{"compound": "Ag2ZnSnTe4", "space_group": "I-42m", "method": "GGA-PBEsol", "mean atomic volume [Å³ per atom]": 31.0}
{"compound": "monoclinic MgCd2ZnTe4", "space_group": "Cm", "method": "GGA-PBE", "B0 [GPa]": 39}
{"compound": "tetragonal BST 50/50", "space_group": "P4/mmm", "method": "optB88-vdW", "calculated band gap [eV]": 1.79, "experiment": "BaSrTi2O6 (alloy, Pm-3m): band gap 3.46 eV (film, optical absorption edge)"}
{"compound": "hexagonal SnGe3Br8", "space_group": "P-6m2", "method": "rev-vdW-DF2", "lattice parameter a [Å]": 3.923, "c [Å]": 29.54, "ρ_calc [g/cc]": 4.115, "average nearest-neighbor distance [Å]": 2.901, "shortest Sn–X distance (X in the first shell) [Å]": 2.992, "longest Sn bond length in the first coordination shell [Å]": 2.992}
{"compound": "orthorhombic MgAg2CoF7", "space_group": "Ima2", "method": "r²SCAN", "highest spin magnetic moment among all atomic sites [μB]": 3.170}
{"compound": "Ru2Co2NiSi10", "space_group": "R3m", "system": "-0.75% uniaxial strain along [0001]", "method": "GGA-PBE", "lattice parameter a [Å]": 3.816, "c [Å]": 49.17, "ρ_calc [g/cc]": 5.300, "average nearest-neighbor distance [Å]": 2.346, "shortest Ni–X distance (X in the first shell) [Å]": 2.338, "longest Ni bond length in the first coordination shell [Å]": 2.361}
{"compound": "tetragonal TaNbO5", "space_group": "I4mm", "method": "GGA-PBE", "heat of formation [eV/atom]": -2.67}
{"compound": "monoclinic WSTe", "space_group": "Pm", "method": "PBE+D3(BJ)", "mean atomic volume [Å³ per atom]": 20.9}